Calculated properties

r2SCAN predicts that rhombohedral RuNi2Ge4 (#166) (remark: without LO-TO splitting) has a maximum zone-center phonon frequency (no LO-TO splitting) of 254 cm-1.
r2SCAN+D3(BJ) gives monoclinic Hf3ZrSe6Te2 (#10) a length of lattice vector a of 6.597 Å, a lattice constant b of 3.795 Å, a c of 12.87 Å, a ρ of 6.986 g cm⁻³, a mean nearest-neighbour distance of 2.708 Å and a β (conventional cell) of 90.02 deg.
SOGGA gives cubic YScInGa (#216) (remark: without LO-TO splitting) a maximum zone-center phonon frequency (no LO-TO splitting) of 188 cm-1.
PBEsol predicts that tetragonal Ba2As (#139) (+3% (100) biaxial strain, out-of-plane dimension fixed) has a DOS near E_F (about ±0.2 eV) of 0.649 states/eV per atom, an E_strain of 15.96 meV per atom and an average in-plane stress (tensile positive) of 2.189 GPa.
r2SCAN predicts that monoclinic ZnPb2SnTe4 (#10) has an atomic volume of 31.2 A^3/atom.
HSE06 predicts that monoclinic La8Se3S9 (#6) has an average nearest-neighbor distance around S (CN = 5) of 2.994 Å and an average nearest-neighbor distance around Se (CN = 5) of 3.062 Å.
WC predicts that CuCoP (F-43m) has a DOS near E_F (about ±0.2 eV) of 0.803 states/eV per atom and a Fermi-surface average of v_F of 4.497 10⁵ m/s.
PBEsol+D3 predicts that rhombohedral Rb4PbP2 (#166) has an E_f of -0.08 eV per atom.
r2SCAN+rVV10 predicts that KO3 (P21) has an atomic volume of 14.3 A^3/atom. As measured, KO3 (I4/mcm) has a volume of 16.64 Å³/atom (253 K, diffraction).
r2SCAN predicts that rhombohedral InAlP2 (#160) (under biaxial strain of +3% in the (11-20) plane) has an E_strain of 20.12 meV per atom and an average in-plane stress (tensile positive) of 4.524 GPa.
r2SCAN predicts that hexagonal NaBrF2 (#194) (at 4 GPa) has a length of lattice vector a of 3.589 Å, a c of 11.66 Å, a ρ of 3.598 g cm⁻³, a mean nearest-neighbour distance of 2.051 Å, a minimum first-shell distance around F of 1.976 Å and a first-shell F bond distance (max.) of 1.976 Å.
r2SCAN+SOC gives orthorhombic Ba4P2O (#64) (under biaxial strain of +0.5% in the (001) plane) an E_strain of 0.296 meV per atom and an average in-plane stress (tensile positive) of 0.296 GPa.
PBEsol gives RbMgSbCl6 (P312) (remark: without LO-TO splitting) a maximum zone-center phonon frequency (no LO-TO splitting) of 294 cm-1.
DD-r2SCANH gives monoclinic LHO (#12) a calculated lowest direct band-gap energy E_dir of 7.064 eV.
SOGGA predicts that Hf2CS MAX phase has an atomic volume of 14.3 A^3/atom.
GFN1-xTB (tight binding) gives monoclinic Sn4SiGe3 (#8) (+1% [001] uniaxial strain) (remark: without LO-TO splitting) a maximum zone-center phonon frequency (no LO-TO splitting) of 381 cm-1.
MS2 gives tetragonal CsRbLi2Se2 (#99) a calculated lowest direct band-gap energy E_dir of 2.972 eV.
PET-MAD-S 1.6 (machine-learned potential) gives rhombohedral CsKF2 (#166) an E_f of -2.90 eV per atom.
PBEsol+D3(BJ) gives tetragonal Al5PAs4 (#119) a hole eff. mass (directional harmonic avg.) of 0.263 m0.
PBEsol gives B2 ScCu (Pm-3m) a compression modulus of 98 GPa.
PBEsol predicts that trigonal Mg3HgZn4Se8 (#156) (remark: without LO-TO splitting) has a maximum zone-center phonon frequency (no LO-TO splitting) of 323 cm-1.
PBEsol predicts that rhombohedral CsSr2O6I (#146) (remark: doubtful) has a hole eff. mass (directional harmonic avg.) of 4.599 m0.
r2SCAN+D3(BJ) gives orthorhombic elemental nitrogen (#20) (at 3 GPa) an atomic volume of 15.2 A^3/atom.
PBEsol predicts that tetragonal Ba2Li (#140) (keeping the Ba2Zn lattice) has a softest optical mode frequency at q = 0 (negative if unstable) of -34.07 cm-1.
MACE-MPA-0 (machine-learned potential) gives orthorhombic TiNbSi4C6 (#25) a softest optical mode frequency at q = 0 (negative if unstable) of 86.68 cm-1.
HSE06 predicts that hexagonal BaHOBr (#186) has an atomic volume of 24.0 A^3/atom.
PBEsol predicts that cubic BaCaAuSb (#216) has a compression modulus of 43 GPa.
PET-MAD-S 1.6 (machine-learned potential) gives cubic RhBiSe (#198) (keeping the RhSbSe lattice) a softest optical mode frequency at q = 0 (negative if unstable) of 78.56 cm-1.
r2SCAN gives trigonal In3P2As (#164) (+1% [0001] uniaxial strain) a length of lattice vector a of 3.908 Å, a c of 9.778 Å, a ρ of 6.180 g cm⁻³, a mean nearest-neighbour distance of 2.760 Å, a minimum first-shell distance around P of 2.735 Å and a first-shell P bond distance (max.) of 2.768 Å.
HSE06 gives monoclinic KNaTl2I4 (#10) (-1.5% [100] uniaxial strain) a calculated lowest direct band-gap energy E_dir of 3.578 eV.
r2SCAN gives orthorhombic TaNb2C2 (#71) (keeping the ZrNb2C2 lattice) a DOS near E_F (about ±0.2 eV) of 0.451 states/eV per atom, a direction-averaged Drude plasma frequency of 4.302 eV and a ρ × λ (directional average) of 13.82 10⁻¹⁶ Ω m².
PET-OMat-S (machine-learned potential) gives tetragonal BaGa4Zn3 (#123) an atomic volume of 21.4 A^3/atom.